DFT results

- A15 Mo3Si (Pm-3n): HSEsol elastic stiffness coefficient c33 556 GPa, elastic stiffness coefficient c44 135 GPa, elastic stiffness coefficient c66 135 GPa [measured: C44 = 130 GPa (single crystal, nanoindentation)]
- LaCuOSe (P4/nmm, no. 129): revPBE+D3 unit-cell parameter a 4.021 Å, unit-cell edge length c 8.575 Å [measured: a = 4.067, c = 8.801 Å]
- CuAl2-type Fe2B: optB86b-vdW unit-cell parameter a 5.023 Å, unit-cell edge length c 4.204 Å [measured: a = 5.11 Å]
- CsGdCdSe3 (Cmcm, no. 63): r2SCAN+D4 unit-cell parameter a 4.295 Å, lattice parameter b 15.952 Å, unit-cell edge length c 11.194 Å [measured: a = 4.278, b = 15.832, c = 11.155 Å (153 K, diffraction, on the paper's own axes)]
- ErCl3 (C2/m, no. 12): r2SCAN0 V/N 31.2 A^3/atom
- tetragonal GeO2: r2SCAN0 unit-cell parameter a 4.370 Å, unit-cell edge length c 2.844 Å [measured: a = 4.396, c = 2.863 Å (tetragonal)]
- Ta3N5 (Cmcm, no. 63): B3LYP unit-cell parameter a 3.886 Å, lattice parameter b 10.337 Å, unit-cell edge length c 10.389 Å [measured: a = 3.893, b = 10.264, c = 10.264 Å (diffraction, on the paper's own axes)]
- LuCo3B2 (P6/mmm, no. 191): revPBE sound velocity, longitudinal 6.26 km/s, S-wave velocity V_S 3.64 km/s, T_D 542 K [measured: Debye temperature = 476 K (calorimetric, specific heat)]
- InTe (Fm-3m, no. 225): r2SCAN, corrected for spin-orbit coupling ΔH_f -0.38 eV atom⁻¹ [measured: InTe (I4/mcm): formation enthalpy = -71.2 kJ/mol, or -0.369 eV/atom (298.15 K, direct synthesis in a calorimetric bomb)]
- skutterudite CoAs3: DFT-LDA modulus of elasticity in shear (isotropic) 96.3 GPa, E_iso 234 GPa, isotropic Poisson's ratio 0.217, elastic stiffness coefficient c11 288 GPa, elastic stiffness coefficient c12 62.8 GPa, elastic stiffness coefficient c13 62.8 GPa
- γ-AgI: r2SCANh computed energy band gap 2.47 eV [measured: band gap = 2.8 eV (zincblende)]
- BaZnF4 (Cmc21): revPBE, Reuss's bound, as under hydrostatic pressure bulk modulus 48 GPa